First-principles data

Sr3Al (P4/mmm, no. 123) | DFT (LDA) | V/N 37.4 Å3/atom
Pb4Ga4GeS12 (P-42_1c, no. 114), biaxially strained by +1.2% in the (001) plane | hybrid DFT (HSE06) | V/N 25.0 Å3/atom; vs observed: unstrained Pb4Ga4GeS12 (P-421c): volume 23.43 Å³/atom (293 K, diffraction)
Zr12Cu3Ni (I4/mmm, no. 139) | DFT (r2SCAN) | V/N 20.1 Å3/atom
PtAl5 (P-3m1, no. 164) | EAM (force field) (remark: doubtful: it relaxed to a cell whose proportions differ from the given one's by over 8%) | V/N 15.9 Å3/atom
C12Cl8N4S2 (C2/m, no. 12) | r²SCAN+rVV10 | V/N 16.4 Å3/atom
ordered Mg0.5Hg0.25Cd0.25Te (P3m1, no. 156) | PBEsol+D3 | V/N 33.5 Å3/atom
ordered AlGaS2.5Se0.5 (C2, no. 5), biaxially strained by -1.5% in the (001) plane | DFT (PBEsol) | V/N 17.7 Å3/atom
ScIn3S6 (R32, no. 155), ordered, space group R32, 50% unlike pairs | PET-MAD-S 1.6 (machine-learned potential) | V/N 22.1 Å3/atom
B8 BaO | DFT (LDA) | V/N 19.3 Å3/atom
Ag2CuPO4 (P1, no. 1), +0.8% uniaxial deformation along [001] | BEEF-vdW | V/N 13.9 Å3/atom
WSe2 (P-6m2), +3% biaxial strain in the (0001) plane | r²SCAN+D3(BJ) | V/N 22.2 Å3/atom; vs observed: unstrained WSe2 (P63/mmc): volume 20.15 Å³/atom (diffraction)
YZnAl (P6_3/mmc, no. 194) | SG4 | V/N 20.1 Å3/atom
beta-CoGa, +2.4% uniaxial deformation along [001] | BLYP | V/N 12.5 Å3/atom; vs observed: unstrained CoGa (Pm-3m): volume 11.92 Å³/atom (diffraction)
CdGe2Br6 (C2/m, no. 12) | r²SCAN+rVV10 | V/N 29.1 Å3/atom
P (Pa-3, no. 205), under 6 GPa pressure | rev-vdW-DF2 | V/N 13.9 Å3/atom; vs observed: P (Cmce) at ambient pressure: volume 19.03 Å³/atom (293 K, diffraction)
Hf2TiPd4P4 (Pm, no. 6) | DFT (PBEsol) | V/N 15.7 Å3/atom
RbCN5O2 (Cc) | SevenNet-0 (machine-learned potential) | V/N 16.8 Å3/atom; vs observed: volume 14.79 Å³/atom (100 K, diffraction)
Ti4Ru5Al (P4/mmm, no. 123), -1.2% uniaxial deformation along [100] | SevenNet-l3i5 (machine-learned potential) | V/N 14.4 Å3/atom
GaAl2As3 (P3m1, no. 156) | DFT (PBEsol) | V/N 23.0 Å3/atom
TaPtSi (Pnma, no. 62), biaxially strained by +1.5% in the (001) plane | hybrid DFT (HSE06) | V/N 15.3 Å3/atom
C3H6N8O6 (P-1, no. 2) | r²SCAN+D3(BJ) | V/N 9.8 Å3/atom; vs observed: volume 10.13 Å³/atom (298 K, diffraction)
Sc3SnC2 (P63/mmc) | SevenNet-l3i5 (machine-learned potential) | V/N 16.7 Å3/atom
Mo2Ir3Co3 (P-6m2, no. 187) | PET-OMat-S (machine-learned potential) | V/N 13.3 Å3/atom
ordered BaZr0.5Ti0.5O3 (P4/mmm, no. 123) | MACE-MPA-0 (machine-learned potential) | V/N 14.3 Å3/atom
orthorhombic CaZrO3 (Pnma) | WC | V/N 12.8 Å3/atom; vs observed: volume 12.87 Å³/atom (diffraction)
MnCoPtAl (F-43m, no. 216), biaxially strained by +1% in the (110) plane | SevenNet-l3i5 (machine-learned potential) | V/N 13.4 Å3/atom
ScPt2Sn (Cmcm, no. 63) | DFT (PBEsol) | V/N 18.2 Å3/atom; vs observed: ScPt2Sn (Fm-3m): volume 17.28 Å³/atom (diffraction)
ordered In0.5Ga0.5As0.5Sb0.5 (P4/mmm, no. 123), under 1 GPa pressure | DFT (PBEsol) | V/N 22.8 Å3/atom
Fe6Al2O (Fm-3m, no. 225) | DFT (r2SCAN) (remark: doubtful) | V/N 12.1 Å3/atom
Ti2Rh4Ni2B (I4/mmm, no. 139), +1% uniaxial deformation along [110] | hybrid DFT (HSE06) | V/N 12.5 Å3/atom
HfSiSe (P4/nmm, no. 129) | rVV10 (remark: doubtful: it relaxed to a cell whose proportions differ from the given one's by over 8%) | V/N 19.4 Å3/atom; vs observed: volume 18.27 Å³/atom (diffraction)
RuPt3Al4 (P4/mmm) | DFT (PBEsol) | V/N 13.9 Å3/atom